| crystal | space group | system | functional | remark | result | experiment |
|---|---|---|---|---|---|---|
| CrRuAs2 | Pmc21 | keeping the CrFeAs2 lattice | DFT (PBE) | - | electronic density of states near the Fermi level (within about 0.2 eV) 0.593 states/eV per atom; spin polarisation in the vicinity of the Fermi level 2.04 %; largest local magnetic moment (spin contribution) 1.414 μ_B | - |
| GaFe3O6 | R3 | on the lattice of InFe3O6 | r2SCAN+rVV10 | - | net spin moment 0.50 μB per atom | - |
| MnMoN2 | P-6m2 | - | MACE-MPA-0 (machine-learned potential) | not the ground state | formation energy per atom -0.34 eV/atom | - |
| NaCl-type holmium monoarsenide | - | - | DFT (PBE) | - | net spin moment 1.92 μB per atom | - |
| cubic cadmium monosulfide | F-43m | (110) biaxial strain, ε = -1.5% | DFT (PBEsol) | without LO-TO splitting | highest-frequency Γ mode without LO–TO splitting 242 cm-1 | CdS (F-43m): highest zone-centre phonon 246 cm⁻¹ (film, 4.1 nm, 100 K, in situ resonant Raman) |
| CuAu-ordered In0.5Ga0.5P | - | - | GFN1-xTB (tight binding) | - | B0 72 GPa | - |
| Ga4AlP2As3 | R3m | -2.25% biaxial strain in the (0001) plane | GFN1-xTB (tight binding) | - | energy difference ΔE with respect to the unstrained lattice 10.28 meV per atom; mean in-plane stress σ∥ (positive = tensile) -3.340 GPa | - |
| BiSbSe3 | - | two-dimensional (2D) nanosheet | r2SCAN meta-GGA | - | conduction-band effective mass 0.14 m0 | - |
| Co4B3 | C2/c | - | MACE-MPA-0 (machine-learned potential) | - | Voigt–Reuss–Hill shear modulus 105.0 GPa; Young's modulus (Voigt–Reuss–Hill average) 274.2 GPa | - |
| aluminium tribromide (AlBr3) | - | two-dimensional (2D) nanosheet | DFT (PBE) | - | ionization energy 7.01 eV | - |
| TaW2 | I4/mmm | - | DFT (PBE) | - | electronic density of states near the Fermi level (within about 0.2 eV) 0.378 states/eV per atom; average Fermi velocity 8.259 10⁵ m/s | - |
| Mn4TiVO8 | P1 | - | PBE+U | - | a-axis length 5.507 angstrom; b-axis length 6.311 angstrom; lattice constant c 10.32 angstrom | - |
| NbWSe4 | P-6m2 | (0001) biaxial strain, ε = -1.2% | r2SCAN meta-GGA | - | electronic density of states near the Fermi level (within about 0.2 eV) 0.432 states/eV per atom | - |
| Hf2ZrS6 | R-3 | +2.25% biaxial strain in the (0001) plane, other dimensions held | DFT (PBE) | - | direction-averaged hole mass mh (harmonic mean) 0.747 m0 | - |
| trigonal elemental selenium | - | - | PBE+D3 | doubtful: it relaxed to a cell whose proportions differ from the given one's by over 8% | min. optical phonon freq. at Γ (imag. as negative) 117.5 cm-1 | - |
| AlFe3O6 | R3 | - | DFT (PBE) | - | net spin moment 0.50 μB per atom | - |
| cadmium gallium oxide (CdGa2O4) | Cc | - | DFT (PBEsol) | - | conduction-band effective mass 0.20 m0 | - |
| WCr2N3 | P-6m2 | - | PET-OMat-S (machine-learned potential) | without LO-TO splitting | highest-frequency Γ mode without LO–TO splitting 540 cm-1 | - |
| WC-type NbN | P-6m2 | at 2.5 GPa | r2SCAN meta-GGA | - | atomic volume 10.8 A^3/atom | NbN (P-6m2) at ambient pressure: volume 10.44 Å³/atom (diffraction) |
| cubic CsSnBr3 | Pm-3m | -0.5% biaxial strain in the (110) plane | GLLB-SC | - | conduction-band effective mass 0.16 m0 | - |
| NaPSeTe | P3m1 | external pressure of 3 GPa | DFT (PBE) | - | atomic volume 29.4 A^3/atom | - |
| cubic barium metatitanate | Pm-3m | (001) biaxial strain, ε = +1.5% | optB88-vdW | - | calculated electronic band gap 1.59 eV | unstrained BaTiO3 (Pm-3m): band gap 3.41 eV (thermal gap from high-temperature equilibrium conductivity (above 600 C), conductivity minimum vs PO2) |
| Al4C2Ge | R3m | at 8 GPa | PET-OMat-S (machine-learned potential) | - | atomic volume 13.4 A^3/atom | - |
| L21 Ni2MnIn | - | - | DFT (PBEsol) | - | electronic density of states near the Fermi level (within about 0.4 eV) 0.699 states/eV per atom; spin polarisation in the vicinity of the Fermi level -28.45 %; largest local magnetic moment (spin contribution) 3.489 μ_B | ordered moment 3.7 μB (for Mn, 15 K, XMCD) |